DFT results

Calculations on F (fluorine) [I4/m] (under 8 GPa pressure) with r2SCAN+D3(BJ) yield a unit cell dimension a of 8.100 angstrom, a lattice parameter c of 2.606 angstrom, a volumetric mass density of 2.952 g/cm3, an average nearest-neighbor distance of 1.415 angstrom, a minimum first-shell distance around F of 1.415 angstrom and a largest F–ligand distance in the first coordination shell of 1.415 angstrom. Experiment gives F2 (solid) at ambient pressure a density of 1.9 g/cm³.

With SevenNet-0 (machine-learned potential), we obtain for Ba₂MgS₂Br₂ [I4/mmm] (+2.4% isotropic strain within the (001) plane) an atomic volume of 31.6 Å³ per atom.

Calculations on Sc₄PtAuAg₆ [I4mm] with vdW-DF3-opt1 yield an atomic volume of 17.9 Å³ per atom.

Calculations on Ca3LaRh4Sn8 [Cm] (at 2 GPa) with HSE06 yield a density of states within about 0.4 eV of the Fermi energy of 0.290 states/eV per atom.

With r2SCAN+rVV10, we obtain for CaPd₄O₈ [R3̄m] (+3% isotropic strain within the (0001) plane) (remark: doubtful: the average over energy may be far from the value at the Fermi level itself, and can even change the other way) a density of states within about 0.4 eV of the Fermi energy of 0.705 states/eV per atom.

Calculations on Al₂SSe₂ [Cc] with PBEsol yield a bulk modulus B_0 of 31 GPa.

With r²SCAN, we obtain for LaTaN₂O [Fmmm] (+0.75% isotropic strain within the (001) plane) an E_strained − E_unstrained of 1.757 meV per atom and an average in-plane stress (tensile positive) of 3.094 GPa.

Calculations on CoRu₂Ni₃GeSi₅ [P4mm] with PBEsol yield a density of states within about 0.4 eV of the Fermi energy of 0.508 states/eV per atom.

Calculations on Ge₂H₆O₂S [Cmcm] (uniaxial strain ∥ [010]: -2.25%, transverse dimensions constant) with r2SCAN+D3(BJ) yield a theoretical minimum direct energy gap of 3.467 eV.

With PBEsol, we obtain for Ta₂NbMo₆ [C2/m] a formation energy per atom of -0.11 eV/atom.

With WC, we obtain for RhCoAl2 [Pm-3m] (remark: doubtful: it includes the strain energy of another functional's geometry) an E − E(Fm3̄m ordering) of -14.62 meV per atom.

With HSE06+D3(BJ), we obtain for C₁₈H₁₆N₄O₂ [P1̄] (remark: doubtful) an electron effective mass of 4.39 m_0.

With r²SCAN, we obtain for Cu₃AuSn₆ [R3̄m] (-3% uniaxial deformation along [0001]) a unit cell dimension a of 4.451 angstrom, a lattice parameter c of 37.30 angstrom, a volumetric mass density of 8.564 g/cm3, an average nearest-neighbor distance of 2.699 angstrom, a minimum first-shell distance around Au of 2.598 angstrom and a largest Au–ligand distance in the first coordination shell of 2.897 angstrom.

Calculations on CoNi₅Al [I4mm] with GAM (remark: doubtful: it includes the strain energy of another functional's geometry) yield a formation energy per atom of -0.13 eV/atom.

With PBEsol, we obtain for VTaCoSi₂ [I4̄m2] a volumetric mass density of 7.958 g/cm3, an average nearest-neighbor distance of 2.439 angstrom, a unit cell dimension a of 3.581 angstrom, a lattice parameter c of 11.29 angstrom and a mean distance d_avg of the 8 nearest atoms from the V site of 2.769 angstrom.

With SevenNet-l3i5 (machine-learned potential), we obtain for Y4SbTe3 [Cmmm] a modulus of rigidity (Hill average) of 19.94 GPa, a VRH Young's modulus of 53.48 GPa, a polycrystalline Poisson's ratio ν (Hill average) of 0.341, an isotropic aggregate V_P of 3.709 km s⁻¹, a polycrystalline shear wave velocity of 1.823 km s⁻¹ and a θ_D from elastic constants of 196.7 K.

With HISS, we obtain for UAg₂Si₂ [I4/mmm] a density of states within about 0.4 eV of the Fermi energy of 0.221 states/eV per atom and a largest on-site spin moment of 2.612 μB.

With OFR2, we obtain for Sr₂CaAl₇ [P4̄m2] a formation energy per atom of -0.21 eV/atom.

Calculations on La₂Ni₄InSi₃ [P4̄m2] with r²SCAN yield an atomic volume of 17.1 Å³ per atom.

Calculations on MgIr₂Sn₂ [P4/nmm] with AM05 yield a ΔE relative to P3̄m1 of 203.4 meV per atom.

Calculations on Sr₄Ni₃As [Pmm2] (at the lattice parameters of Sr₄Ni₃P) with vdW-DF2 yield a density of states within about 0.2 eV of the Fermi energy of 0.598 states/eV per atom.

Calculations on ZrPdSi [Pnma] (+4.5% biaxial strain in the (001) plane) with r2SCAN+D3(BJ) yield an E_strained − E_unstrained of 60.16 meV per atom and an average in-plane stress (tensile positive) of 12.22 GPa.

Calculations on ZrV₂Te₄ [Cm] with r²SCAN yield a formation energy per atom of -0.81 eV/atom.

With r2SCAN+D3(BJ), we obtain for C₁₄H₁₂O₈S₄ [P1̄] (+1% isotropic strain within the (001) plane) an atomic volume of 11.2 Å³ per atom. In the lab, unstrained C14H12O8S4 (P-1) shows a volume of 11.43 Å³/atom (100 K, diffraction).